Within GGA-PBEsol, ordered In0.6Ga0.4P0.6Sb0.1As0.3 (Pm) is found to have a calculated band gap of 0.00 eV.
A two-dimensional (2D) nanosheet of indium monotelluride (R3m) (3-layer slab) was studied in HSE06@PBE, where its calculated band gap equals 1.15 eV. As measured, InTe (P63/mmc) has a band gap of 1.8 eV (film, 2 layers, scanning tunnelling spectroscopy).
A two-dimensional (2D) nanosheet of S4TaW was studied in LDA, where its calculated band gap equals 0.00 eV.
3C-silicon carbide was studied in rVV10, where its calculated band gap equals 1.57 eV. Experimentally, it has a band gap of 2.2 eV (β (cubic, diamond-type)).
HfO8RuTaTi (P-1) was studied in HSE, where its calculated band gap equals 1.50 eV.
Within HSE06@PBE, InCl (P21/m) is found to have a calculated band gap of 1.75 eV.
The (110) surface plane of Al2CoRu (P4/mmm) (10.3 Å thin film) was studied in PW91, where its calculated band gap equals 0.00 eV.
Within HSE06@PBE, GeSeSn2Te2 (P3m1) (remark: doubtful: the step to a band edge, which was taken from another method's bands, may not hold here) is found to have a calculated band gap of 0.18 eV.
The (11-20) surface plane of BInP2 (R3m) (3.7 Å thin film) was studied in GGA-PBE, where its calculated band gap equals 1.16 eV.
Within GGA-PBEsol, the (001) surface plane of CN2Nb2V (I4/mmm) (6.7 Å thin film) is found to have a calculated band gap of 0.00 eV.
CrFeTe2 (Imm2) was studied in AM05, where its calculated band gap equals 0.00 eV.
Within HSE, rucklidgeite (Bi2PbTe4) is found to have a calculated band gap of 0.82 eV. Measurements on it find a band gap of 0.23 eV (an indirect gap, at 17 K, by angle-resolved photoemission, on a single crystal).
Within rSCAN, GeO6Si2 (C222) is found to have a calculated band gap of 5.03 eV.
Within HSE06@PBE, a sheet of Mo2SSe2Te (P21/m) (1 layer) is found to have a calculated band gap of 1.87 eV.
ordered LiTa0.5Nb0.5O3 (R3) was studied in HSE06@PBE, where its calculated band gap equals 5.50 eV.
GaLaSe3 (R3c) was studied in HSE, where its calculated band gap equals 2.67 eV.
Within AM05, cubic cesium lead chloride is found to have a calculated band gap of 2.05 eV.
The (11-20) surface plane of C3GeSi3Sn (R3m) (8.4 Å thin film) was studied in GGA-PBE (remark: doubtful: the gap is so narrow that the bands may be crossed or inverted), where its calculated band gap equals 0.04 eV.
Within GGA-PBE, the (100) surface plane of CoCuNi (I4mm) (3.7 Å thin film) is found to have a calculated band gap of 0.00 eV.
Within AM05, the (100) surface plane of GeSi3TaTi (C2) (6.3 Å thin film) is found to have a calculated band gap of 0.00 eV.
Mo3S4Se2 (Cm) was studied in HSE06@PBE, where its calculated band gap equals 1.27 eV.
Within HSE, sodium tantalate (R-3) is found to have a calculated band gap of 6.31 eV. Experimentally, NaTaO3 (perovskite, Pnma) has a band gap of 4.0 eV (powder, diffuse reflectance).
Within PBE+D3, a two-dimensional (2D) nanosheet of 4H-tin disulfide (1-layer-thick film) is found to have a calculated band gap of 1.55 eV. In experiments on bulk SnS2 (4-layer polytype, P63mc), the band gap is 2.22 eV (optical absorption).
Within GGA-PBE, FeTe2Zn (P-3m1) is found to have a calculated band gap of 0.00 eV.
Within GGA-PBEsol, wurtzite gallium arsenide is found to have a calculated band gap of 0.38 eV. Experiment gives GaAs (zincblende, F-43m) a band gap of 1.42 eV (300 K, spectroscopic ellipsometry).
A two-dimensional (2D) nanosheet of CdI2-type hafnium disulfide (4-layer slab) was studied in r²SCAN, where its calculated band gap equals 1.39 eV. Experimentally, bulk HfS2 (P-3m1) has a band gap of 1.9 eV.
HfPtSSe3 (Pm) was studied in PBE+D3(BJ), where its calculated band gap equals 0.00 eV.
Within WC, the (100) surface plane of B19 IrW (Pmma) (11.1 Å thin film) is found to have a calculated band gap of 0.00 eV.
Within HSEsol, the (11-20) surface plane of AlN4Y3 (R-3m) (5.0 Å thin film) is found to have a calculated band gap of 0.90 eV.
The (11-20) surface plane of wurtzite zinc sulfide (P63mc) (3.8 Å thin film) was studied in HSE, where its calculated band gap equals 4.32 eV. Experiment gives bulk ZnS (2H, P63mc) a band gap of 3.91 eV (2 K, gap at Gamma).
Zr2IrAuSn2 (R3m) was studied in r²SCAN, where its calculated band gap equals 1.31 eV.
Within HSE06@PBE, monoclinic sodium hydroxide (P21/m) is found to have a calculated band gap of 4.80 eV.